Task: estimate the GGA-PBEsol result for PbCd5Se5Te in Cm.
Answer: average of the 4 shortest interatomic distances from the Pb site 2.892 angstrom

Q: What does r²SCAN give for Cd5HgS5Se in P3m1, trigonal (under an applied pressure of 0.5 GPa)?
A: The calculated minimum vertical band gap is 0.843 eV.

As measured, unstrained GaSe (P63/mmc) has a band gap of 2.0 eV.
Task: estimate the PBE+D3(BJ) result for β-GaSe in P63/mmc (-1% biaxial strain in the (0001) plane).
Answer: calculated band gap 1.07 eV

Q: What does vdW-DF-cx give for Mo3S4Te4W in P3m1, trigonal?
A: The calculated band gap is 0.00 eV.

Task: estimate the LDA result for Ba2ZrTiO6 in I4mm (on the lattice of Pb2ZrTiO6).
Answer: lowest ω_opt(Γ) (< 0 if imaginary) 91.78 1/cm, direction-averaged optical dielectric constant 5.674, polarization-averaged long-wavelength refractive index 2.382 and linear birefringence (e-ray index minus o-ray index) -0.021

Task: estimate the PBE+D3(BJ) result for S5Se3W4 in Cm, monoclinic (uniaxial [001] strain of -1%).
Answer: hole effective mass mh* harmonically averaged over directions 0.727 m₀, strain energy per atom 1.345 meV per atom and stress along the uniaxial loading direction (positive for tension) -2.287 GPa

In experiments on BiSBr (Pnma), the smallest direct gap is 1.97 eV (nanostructure, diffuse reflectance).
Q: What does r²SCAN+D4 give for demicheleite-(Br) (bismuth thiobromide) in Pnma, orthorhombic?
A: The calculated minimum vertical band gap is 2.344 eV.

In experiments on unstrained HfO2 (P21/c), the volume is 11.53 Å³/atom (diffraction).
Task: estimate the GGA-PBE result for m-hafnium(IV) oxide (under biaxial strain of +1.5% in the (001) plane).
Answer: atomic volume 11.9 Å³ per atom